Simulation summary

wurtzite-derived Zn2PN3 | rSCAN | calculated band-gap energy: 3.18 eV [experiment: band gap 3.8 eV (powder, 295 K, diffuse reflectance)]
intermetallic UGa (space group #65), relaxed from Cmmm | LDA | calculated band-gap energy: 0.00 eV
CuAgAs2N4 (space group #82), cell parameters taken from CuAgP2N4 | HSE06 | calculated band-gap energy: 2.18 eV
Xe (space group #225) | HLE16 | calculated band-gap energy: 8.55 eV [experiment: Xe (solid, Fm-3m): band gap 9.33 eV]
potassium tantalum niobium oxide (K4Ta3NbO12) (space group #229), +1% (111) biaxial strain | HSE06 | calculated band-gap energy: 3.23 eV
barium palladium sulfide (BaPd2S4) (space group #11) | HSE06 | calculated band-gap energy: 1.73 eV
Na3AsS4 (space group #217) | HSE06 | calculated band-gap energy: 2.80 eV
barium indium oxide (Ba2In2O5) (space group #46), -1% strain applied along the [010] axis | TASK | calculated band-gap energy: 2.23 eV [experiment: Ba2In2O5 (Ima2): optical gap 2.94 eV (at an unstated temperature, by diffuse reflectance spectroscopy, on a polycrystal)]
BeNa2GeS4 (space group I-4), on the lattice of BeAg2GeS4 | LDA | calculated band-gap energy: 3.07 eV
yttrium copper silicide (YCuSi) (space group #129), external pressure of 6 GPa | HSE12 | calculated band-gap energy: 0.00 eV
NiRhCu3 (space group Imm2), on the lattice of CoNiCu3 | HSE06 | calculated band-gap energy: 0.00 eV
Zr2MoSiC4 (space group #156) | r2SCAN | calculated band-gap energy: 0.00 eV
As8O8Te3S (space group #123) | HSE06 | calculated band-gap energy: 0.00 eV
manganese gold selenide (MnAuSe4) (space group #10), 120° spiral spin structure | HSE06 | calculated band-gap energy: 0.00 eV
intermetallic Nb3Au (space group #223), +0.75% strain applied along the [001] axis | r2SCAN | calculated band-gap energy: 0.00 eV [experiment: unstrained Nb3Au (Pm-3n): band gap 0 eV (a metal, no gap)]
intermetallic Au2InBi2 (space group #194) | MS-B86bl | calculated band-gap energy: 0.00 eV